Calculated properties

## In2Te5(I) (Cc, monoclinic)
BEEF-vdW results
formation energy from the elements: -0.2 eV per atom
experiment: In2Te5 (phase not stated): formation enthalpy = -175.3 kJ/mol (298.15 K)

## marcasite-type RuSb2 (Pnnm)
r2SCAN results
formation energy from the elements: -0.3 eV per atom
experiment: formation enthalpy = -0.1741 eV/atom (powder, high-temperature direct synthesis calorimetry)

## trigonal ordered Ge0.25Sn0.75S1.75Se0.25 (P3m1, trigonal)
LDA results
remark: doubtful: it includes the strain energy of another functional's geometry
formation energy from the elements: -0.4 eV per atom

## orthorhombic ordered CdSe0.25Te0.75 (Cmmm, orthorhombic)
WC results
formation energy from the elements: -0.3 eV per atom

## orthorhombic V2Al (Cmcm, orthorhombic)
r2SCAN results
formation energy from the elements: -0.2 eV per atom

## hexagonal MoCo5 (P-62m, hexagonal)
optB88-vdW results
formation energy from the elements: 0.0 eV per atom

## tetragonal Rh2ZnAl (P4/mmm, tetragonal)
PBEsol results
formation energy from the elements: -0.8 eV per atom

## monoclinic GaB3P3Sb (Cm, monoclinic)
PBEsol results
formation energy from the elements: -0.1 eV per atom

## rhombohedral Lu2SbTe (R3m, rhombohedral)
rSCAN results
formation energy from the elements: -1.2 eV per atom

## rhombohedral ordered Ca2AsCl0.5I0.5 (R-3m, rhombohedral)
HSE06 results
formation energy from the elements: -1.7 eV per atom

## BaSn2O3 (C2/c)
TPSS results
remark: doubtful: it includes the strain energy of another functional's geometry
formation energy from the elements: -1.9 eV per atom

## hexagonal Ta2NiAl3 (P6_3/mmc, hexagonal)
HSE06 results
formation energy from the elements: -0.5 eV per atom

## tetragonal ZnSnBi2 (I-42d, tetragonal)
PET-OMat-S (machine-learned potential) results
formation energy from the elements: 0.1 eV per atom

## monoclinic VMoSb4 (Cm, monoclinic)
PET-OMAD-S (machine-learned potential) results
formation energy from the elements: -0.1 eV per atom

## rhombohedral Ti7TaC4 (R3m, rhombohedral)
LDA results
formation energy from the elements: -0.7 eV per atom

## tetragonal MgAgZn2 (P4/mmm, tetragonal)
SevenNet-0 (machine-learned potential) results
formation energy from the elements: -0.1 eV per atom

## tetragonal Rb2SeO2F4 (I4/mmm, tetragonal)
r2SCAN results
formation energy from the elements: -2.0 eV per atom

## Al2Te2BrI (Cm)
PET-OMat-S+D3(BJ) (machine-learned potential) results
formation energy from the elements: -0.7 eV per atom

## tetragonal Rh5PtAu2Zn4 (I4/mmm, tetragonal)
r2SCAN+SOC results
formation energy from the elements: -0.2 eV per atom

## monoclinic AlGa3N3As (Cm, monoclinic)
r2SCAN results
formation energy from the elements: -0.5 eV per atom

## monoclinic AsPTe3 (Cm, monoclinic)
r2SCAN+rVV10 results
remark: doubtful: it includes the strain energy of another functional's geometry
formation energy from the elements: 0.1 eV per atom

## monoclinic Sc3AsS2Se4 (Cm, monoclinic)
r2SCAN+D3(BJ) results
formation energy from the elements: -1.6 eV per atom

## rhombohedral ScGaO3 (R-3, rhombohedral)
SCAN results
remark: doubtful: it includes the strain energy of another functional's geometry
formation energy from the elements: -3.0 eV per atom

## PdAg (Fd-3m)
r2SCAN results
formation energy from the elements: -0.1 eV per atom